DFT results

double perovskite Ba2ScTaO6 by GW (G₀W₀@HSE06) => theoretical energy band gap 5.29 eV [measured: band gap 4.66 eV (powder, diffuse reflectance)]
Ti2ZrS4Se2 (P3m1), -1% (0001) biaxial strain by HSE06+D3(BJ) (remark: doubtful) => theoretical energy band gap 0.33 eV
KRb3Sr4Bi3As (I4mm) by r²SCAN => theoretical energy band gap 1.13 eV
Ag2SnGeCl6 (R3) by r2SCAN+rVV10+SOC => theoretical energy band gap 3.31 eV
Cu2InGaO4 (Pnnm) by GGA-PBEsol => theoretical energy band gap 0.58 eV
ZrWGe2Si2 (C2/m) by HSE => theoretical energy band gap 0.00 eV
Hf3Ta5V4 (I4mm) by HSEsol => theoretical energy band gap 0.00 eV
GaAsSSe3 (P1) by HSE => theoretical energy band gap 1.93 eV